Calculated properties

| Formula | Space group | Method | Volume [Å³/atom] | expt. |
|---|---|---|---|---|
| V2B2As | No. 187 | PBE | 10.5 | - |
| CoNbO4 | No. 12 | r2SCAN+U | 11.8 | volume = 11.76 Å³/atom (diffraction) |
| CaIBr | C2/m | r2SCAN+rVV10 | 40.1 | - |
| MnRuSi | No. 62 | r2SCAN | 14.0 | - |
| YCuPb | No. 186 | PBE | 22.9 | - |
| RbPdAuCl4 | No. 13 | r2SCAN | 30.6 | - |
| Ti5SiAs2 | I4/mcm | r2SCAN | 15.3 | - |
| NaSn | No. 148 | r2SCAN | 29.5 | NaSn (I41/acd): volume = 29.85 Å³/atom (295 K, diffraction) |